EuAu2In4 (Pnma): theory against experiment

Volume: calculated: DFT (r2SCAN) 23.35 Å³/atom | lab: 23.12 Å³/atom (293 K, diffraction)